First-principles data

ordered Hf0.4Zr0.6N [I4/mmm] by r2SCAN → lattice parameter along the a axis 3.226 Å, c-axis length 22.81 Å
Mo1 Se4 Ta1 [Pm], sheet, 2-layer by r2SCAN+D3(BJ) → average nearest-neighbor distance ⟨d_NN⟩ 2.549 Å, vertical distance between the top and bottom atoms 9.722 Å, average interlayer spacing 6.385 Å
V3Ru [Fm-3m], (110) surface, 8.4 Å film by HISS (remark: doubtful: it includes the strain energy of another functional's geometry) → specific surface energy 3.23 J/m²
ordered Mo0.25W0.75Te2 [Imm2] by r2SCAN+rVV10 → calculated largest gap near E_F 0.949 eV, calculated electronic gap between occupied and empty levels 0.949 eV
MgZnO2 [P63mc], neutral Cu interstitial, 32-atom cell by HSE06 → calculated largest gap near E_F 2.792 eV, calculated electronic gap between occupied and empty levels 0.000 eV; vs experimental value: MgZnO2 (alloy, P63mc): band gap 4.5 eV (film)
Cr2 O7 Si2 [C2/m], substitutional Zn on the Cr site, 1 out of 6 by r2SCAN+rVV10 (remark: not the ground state) → total spin moment per cell 14 μ_B, maximum atom-resolved spin moment 2.532 μ_B
Al5 Ni2 Pt2 Rh1 [P4/mmm], (110) slab, 4.2 Å thick film by HSE06 (remark: doubtful: it includes the strain energy of another functional's geometry) → specific surface energy 1.64 J/m²
Al3 Fe2 [I4/mmm] by MACE-MPA-0 (machine-learned potential) → VRH shear modulus G 97.89 GPa, VRH Young's modulus 240.9 GPa, C11 228.0 GPa, C12 118.4 GPa, C13 105.2 GPa, C33 228.6 GPa
BaNi2P2O8 [R-3], Ge substituting for P, 1 in 8 by PBEsol (remark: not the ground state) → substitution energy E_sub 3.60 eV
O5 Ta1 V1 [P4/n], (100) slab, 3.4 Å thick film by PBEsol (remark: doubtful: the cell's symmetry or starting geometry may have kept it from a lower structure) → calculated lowest direct band-gap energy E_dir 0.535 eV
Pd5 Ti3 [P4/mmm] by r2SCAN+SOC → DOS within ~0.4 eV of E_F 0.700 states/eV per atom
Ba2 Cu1 Pt1 Zn6 [R-3m], (10-10) slab, 7.6 Å thick film by PBEsol → specific surface energy 0.89 J/m²
Y2HfZrZn12 [P-6m2] by r2SCAN-L → calculated band gap 0.00 eV
MgSeO3 (magnesium selenite) [Pnma] by PBEsol → volume 11.2 Å³/atom
La1 Pt2 Zn3 [P6/mmm] by r2SCAN → DOS within ~0.4 eV of E_F 0.453 states/eV per atom
B2 IrAl [Pm-3m], Pt substituting for Al, 1 in 16 by HISS → DOS within ~0.4 eV of E_F 0.141 states/eV per atom
Ir1 V8 [I4/mmm], (100) slab, 8.9 Å thick film by PBEsol → DOS within ~0.2 eV of E_F 1.250 states/eV per atom
Cd3 S2 Se2 Te2 Zn3 [Cm] by r2SCAN → E_f -0.71 eV/atom
Ag1 F1 Ra1 S1 [P4/nmm], (100) slab, 6.4 Å thick film by HSE06 → conduction band minimum below the vacuum level 1.93 eV
Ca2 N2 Sr1 [P-3m1], substitutional P on the N site, 1 out of 12 by GW (G0W0 from r2SCAN) → calculated largest gap near E_F 2.444 eV, calculated electronic gap between occupied and empty levels 2.444 eV
Ag4 Ba3 Sn2 [C2/m], (010) slab, 4.8 Å thick film by PBEsol → calculated band gap 0.00 eV
avogadrite (potassium tetrafluoroborate) [Pnma] by HSE06 → volume 14.3 Å³/atom; vs experimental value: volume 13.97 Å³/atom (diffraction)
Au2 Ga2 Mg1 Sr1 [P-3m1], substitutional In on the Mg site, 1 out of 9 by r2SCAN (remark: doubtful) → substitution energy E_sub 0.85 eV
Ag2 Ba1 In1 Mg1 [I-4m2] by LDA → DOS within ~0.2 eV of E_F 0.565 states/eV per atom
Ag3 Ga1 In2 Se6 [C2], substitutional Cd on the In site (site 1 of 3), 1 out of 4 by HSE06 → calculated electronic gap between occupied and empty levels 0.000 eV
Cd1 Mg1 Pb2 Se6 Sn2 [C2] by PET-OMat-S (machine-learned potential) → E_f -0.60 eV/atom
Ba1 Ge2 Mg2 Zn2 [R-3m], substitutional Si on the Ge site, 1 out of 8 by SOGGA (remark: doubtful: it includes the strain energy of another functional's geometry) → substitution energy E_sub 0.31 eV
alpha-HGaO2 [Pnma], (010) surface, 5.9 Å film by HSE06 → extent of the slab's atomic coordinates along the surface normal 5.107 Å, smallest interatomic separation 0.983 Å
Au12Cu3Zn [P4/mmm] by optB86b-vdW (remark: doubtful) → DOS within ~0.4 eV of E_F 0.323 states/eV per atom
CsKTeCl4I2 [I-4m2] by WC → formation energy referenced to the I4/mmm phases of Cs2TeCl4I2 and K2TeCl4I2 2.432 meV/atom
Cu1 Rh1 [I4_1/amd], (101) slab, 9.9 Å thick film by r2SCAN → average nearest-neighbor distance ⟨d_NN⟩ 2.538 Å, extent of the slab's atomic coordinates along the surface normal 8.854 Å, smallest interatomic separation 2.513 Å
Mo1 Te4 V1 [Cm] by r2SCAN+D3(BJ) → DOS within ~0.2 eV of E_F 0.418 states/eV per atom